Calculated properties

crystal & space group & case & functional & result & experimental value \\
\hline
La$_{2}$FeRuAl$_{6}$ & P4/mmm & 1 + 1 superlattice & r²SCAN & mean density of states in a window of roughly ±0.4 eV centred on E$_{F}$ 0.318 states/eV per atom & - \\
Pd$_{2}$Te & P6$_{3}$/mmc & - & optPBE-vdW & mean density of states in a window of roughly ±0.4 eV centred on E$_{F}$ 0.563 states/eV per atom & - \\
ZrTa$_{3}$AlSn & Aem2 & 1 + 1 superlattice & r²SCAN & volume 19 Å3/atom & - \\
HfIrSi & Pnma & - & PET-OMAD-S (machine-learned potential) & formation energy from the elements -1.1 eV atom⁻¹ & - \\
Mn2CoAl & F-43m & - & PET-OMat-S (machine-learned potential) & volume 12 Å3/atom & - \\
Sc$_{3}$Sb$_{2}$Te & P$\bar{3}$m1 & - & r²SCAN & a 4.164 Å; unit-cell parameter c 10.20 Å; mass density 5.486 g/cm^3; nearest-neighbor distance averaged over all atoms 2.916 Å; average distance from Sb to its 6 nearest neighbors 2.912 Å & - \\
Ta$_{5}$V$_{5}$Ru$_{2}$ & Pmmm & 1 + 1 superlattice & GGA-PBEsol & incompressibility 224 GPa & - \\
La2Pd2Cu & Cmmm & - & GGA-PBEsol & mean density of states in a window of roughly ±0.4 eV centred on E$_{F}$ 0.701 states/eV per atom & - \\
YSeF & C2/m & - & PET-MAD-S 1.6 (machine-learned potential) & formation energy from the elements -3.2 eV atom⁻¹ & - \\
TaSbRh$_{6}$ & P4/mmm & 1 + 1 superlattice & HSE & Debye temperature Θ$_{D}$ from the average sound velocity 442.6 K & - \\
Ti$_{2}$ZnN & Cmcm & - & r²SCAN & volume 13 Å3/atom & - \\
ordered Mg$_{0.5}$Zn$_{0.5}$SnSb$_{2}$ & P222$_{1}$ & 2 + 2 superlattice & HSE & formation energy from the elements -0.2 eV atom⁻¹ & - \\
FeCoPt$_{6}$ & R$\bar{3}$m & 2 + 2 superlattice & r²SCAN & formation energy from the elements -0.2 eV atom⁻¹ & - \\
Ti$_{2}$FeRh & Fm$\bar{3}$m & - & PBEsol+SOC & magnetic moment per atom 0.1 Bohr magnetons per atom & - \\
ZrSnSe$_{2}$S$_{2}$ & C2 & 1 + 1 superlattice & GLLB-SC & electron band mass 0.64 m₀ & - \\
RbCuC$_{2}$ & P4$_{2}$/mmc & - & GGA-PBEsol & volume 25 Å3/atom & volume = 25.13 Å³/atom (diffraction) \\
Mo$_{2}$NiPt & Pmm2 & 3 + 3 superlattice & HSE & volume 14 Å3/atom & - \\
Ag$_{2}$ScAlO$_{4}$ & P2/c & 2 + 2 superlattice & HSE & harmonic mean of the directional hole effective masses 1.452 m₀ & - \\
RuIrNi$_{4}$Al$_{2}$C & P4mm & 1 + 1 superlattice & SCAN+rVV10 & formation energy from the elements -0.4 eV atom⁻¹ & - \\
orthorhombic PtSi & Pnma & - & r²SCAN & a 5.607 Å; b 3.611 Å; unit-cell parameter c 5.957 Å; mass density 12.29 g/cm^3; nearest-neighbor distance averaged over all atoms 2.416 Å; average distance from Pt to its 10 nearest neighbors 2.679 Å & a = 5.93 Å (oP8, on the paper's own axes), density = 12.4 g/cm³ (300 K) \\
LaYIr$_{2}$Zn & Pmmm & 1 + 1 superlattice & TASK & mean density of states in a window of roughly ±0.4 eV centred on E$_{F}$ 0.498 states/eV per atom & - \\
Mg$_{2}$HgAs$_{2}$ & P3m1 & - & PET-OMat-S (machine-learned potential) & volume 22 Å3/atom & - \\
IrPtCu & C2/m & - & GGA-PBEsol & volume 14 Å3/atom & - \\
Ni$_{2}$SnTe$_{2}$ & - & free-standing 2D crystal, two layers, turned 180°, Te over Ni & TM & theoretical bandgap energy 0.0 eV & - \\